{"compound": "Nb₂LiKO₆", "space_group": "R3m", "system": "-0.8% biaxial strain parallel to (0001)", "method": "HSE06@PBE", "calculated lowest direct band-gap energy E_dir [eV]": 3.954}
{"compound": "ordered GaP₀.₇₅Sb₀.₂₅", "space_group": "Amm2", "method": "WC", "atomic volume [Å³ per atom]": 22.5}
{"compound": "Zn₂Hg₃CdO₆", "space_group": "P3m1", "system": "under 9 GPa", "method": "DFT-r2SCAN", "calculated band gap [eV]": 0.00}
{"compound": "Li₇AuO₄", "space_group": "R3̄m", "method": "MACE-MPA-0 (machine-learned potential)", "remark": "without LO-TO splitting", "highest phonon wavenumber at q = 0 (without LO–TO splitting) [1/cm]": 794}
{"compound": "MoW₂TaN₄", "space_group": "P3m1", "system": "+1.2% biaxial strain parallel to (0001)", "method": "PET-OMAD-S (machine-learned potential)", "atomic volume [Å³ per atom]": 12.1}
{"compound": "CoLiF₄", "space_group": "P2₁/c", "method": "DFT-PBE", "magnetic moment [μB/atom]": 0.00}
{"compound": "Cr₂SbTe", "space_group": "P6̄m2", "system": "-1.2% biaxial strain parallel to (0001)", "method": "DFT-HSE06", "calculated band gap [eV]": 0.00}
{"compound": "AlGaInN₃", "space_group": "P3m1", "method": "DFT (LDA)", "remark": "without LO-TO splitting", "highest phonon wavenumber at q = 0 (without LO–TO splitting) [1/cm]": 772}
{"compound": "T′-CuPr₂O₄", "system": "-0.5% biaxial strain parallel to (001)", "measured": "unstrained CuPr2O4 (I4/mmm): ordered moment = 0.4 μB (for Cu, neutron diffraction)", "method": "DFT-PBE", "mean density of states in a window of roughly ±0.2 eV centred on EF [states/eV per atom]": 1.746, "spin polarisation of the electronic states near the Fermi level [%]": 95.67, "maximum spin magnetic moment on a single atom [μ_B]": 1.714, "E(ε) − E(0) [meV/atom]": 0.961, "mean in-plane stress σ∥ (positive = tensile) [GPa]": -1.909}
{"compound": "HgPd", "space_group": "P4/mmm", "system": "with the lattice vectors of PdZn", "method": "DFT-r2SCAN", "mean density of states in a window of roughly ±0.2 eV centred on EF [states/eV per atom]": 0.303, "Fermi velocity averaged over the Fermi surface [10⁵ m/s]": 9.229}
{"compound": "Co₃Ti₃Ge₂Si", "space_group": "P6̄2m", "system": "-4.5% equibiaxial strain in (0001), other strain components zero", "method": "DFT-PBEsol", "remark": "doubtful", "E(ε) − E(0) [meV/atom]": 79.80}
{"compound": "Bi2S3", "space_group": "R-3m", "measured": "Bi2S3 (Pnma): Young's modulus = 41.5 GPa", "method": "PET-OMat-S+D3(BJ) (machine-learned potential)", "shear modulus (VRH average) [GPa]": 18.89, "modulus of elasticity (Hill average) [GPa]": 48.22, "elastic constant C11 [GPa]": 83.33, "elastic constant C12 [GPa]": 27.27, "elastic constant C13 [GPa]": 21.51, "elastic constant C33 [GPa]": 39.54}
{"compound": "B₂NSb", "space_group": "P3m1", "method": "SevenNet-0 (machine-learned potential)", "remark": "doubtful: it relaxed to a cell whose proportions differ from the given one's by over 8%", "atomic volume [Å³ per atom]": 11.3}
{"compound": "AlScYN₃", "space_group": "Imm2", "method": "MACE-MPA-0 (machine-learned potential)", "remark": "without LO-TO splitting", "highest phonon wavenumber at q = 0 (without LO–TO splitting) [1/cm]": 587}
{"compound": "SnHfSiO6", "space_group": "P2", "system": "+2% biaxial strain in the (001) plane", "method": "HSE06@PBE", "calculated band gap [eV]": 4.97}
{"compound": "In₂Pd", "space_group": "C2/m", "system": "with the lattice vectors of AgIn₂", "method": "DFT-PBEsol", "⟨dNN⟩ [Å]": 2.982, "mean distance between the palladium site and the 12 closest atoms [Å]": 3.105}
{"compound": "HfZr2S6", "system": "sheet, +3% uniaxial strain in its plane, at right angles to a shortest lattice vector", "method": "HSE06@PBE", "IP [eV]": 6.90}
{"compound": "GaTaC2", "space_group": "P63mc", "method": "rSCAN", "remark": "doubtful: it includes the strain energy of another functional's geometry", "enthalpy of formation [eV atom⁻¹]": 0.12}
{"compound": "WVS2Se2", "space_group": "P3m1", "method": "optB88-vdW", "mean density of states in a window of roughly ±0.4 eV centred on EF [states/eV per atom]": 0.302, "spin polarisation of the electronic states near the Fermi level [%]": -22.72, "maximum spin magnetic moment on a single atom [μ_B]": 0.866}
{"compound": "BiSbSTe2", "space_group": "R3m", "system": "-2% biaxial strain in the (0001) plane", "method": "r²SCAN+D4", "atomic volume [Å³ per atom]": 30.2}
{"compound": "wurtzite GaP", "measured": "GaP (wurtzite, P63mc): band gap = 2.13 eV (nanostructure, 4 K)", "method": "DFT (LDA)", "calculated band gap [eV]": 1.30}
{"compound": "AlGdO₃", "space_group": "P3m1", "measured": "AlGdO3 (Pnma): ordered moment = 6.1 μB (for Gd, below 0.83 of the Néel temperature, neutron diffraction)", "method": "r²SCANh", "maximum spin magnetic moment on a single atom [μ_B]": 6.774}
{"compound": "MoHfSe₅", "space_group": "I4mm", "system": "under 2 GPa", "method": "revPBE", "calculated band gap [eV]": 0.00}
{"compound": "AgKF₂", "space_group": "P3̄m1", "method": "DFT-PBEsol", "remark": "doubtful", "harmonic mean of the directional hole effective masses [m0]": 5.995}
{"compound": "BiSb₃SeTe₅", "space_group": "Cm", "method": "PET-OMAD-S (machine-learned potential)", "remark": "doubtful: it includes the strain energy of another functional's geometry", "enthalpy of formation [eV atom⁻¹]": -0.12}
{"compound": "Ni₃LiNa₂O₆", "space_group": "P1̄", "system": "-3% biaxial strain parallel to (010)", "method": "DFT-r2SCAN", "mean density of states in a window of roughly ±0.4 eV centred on EF [states/eV per atom]": 0.191, "spin polarisation of the electronic states near the Fermi level [%]": 99.88, "maximum spin magnetic moment on a single atom [μ_B]": 0.862}
{"compound": "Cd₂La", "space_group": "P6/mmm", "method": "DFT-PBEsol", "atomic volume [Å³ per atom]": 25.3}
{"compound": "ordered InTe₀.₅Se₀.₅", "system": "2D slab", "method": "DFT-PBE", "remark": "doubtful", "E_vac − E_CBM [eV]": 4.30}
{"compound": "Au₅Ba", "space_group": "P6/mmm", "measured": "volume = 21.23 Å³/atom (diffraction)", "method": "DFT-r2SCAN", "atomic volume [Å³ per atom]": 22.3}
{"compound": "ordered BeI₁.₂₅Br₀.₇₅", "space_group": "P1", "method": "DFT (LDA)", "calculated band gap [eV]": 4.50}
{"compound": "AlRhNiCo", "space_group": "I4̄m2", "method": "DFT-PBEsol", "enthalpy of formation [eV atom⁻¹]": -0.35}
{"compound": "Mn₂P₂S₃Se₃", "space_group": "R3", "system": "+3% biaxial strain parallel to (0001)", "measured": "unstrained MnPS1.5Se1.5 (alloy, layered rhombohedral, MnPSe3 type, R-3): ordered moment = 4.37 μB (for Mn, 15 K, neutron magnetic PDF)", "method": "r²SCAN0", "calculated lowest direct band-gap energy E_dir [eV]": 3.392, "maximum spin magnetic moment on a single atom [μ_B]": 4.537}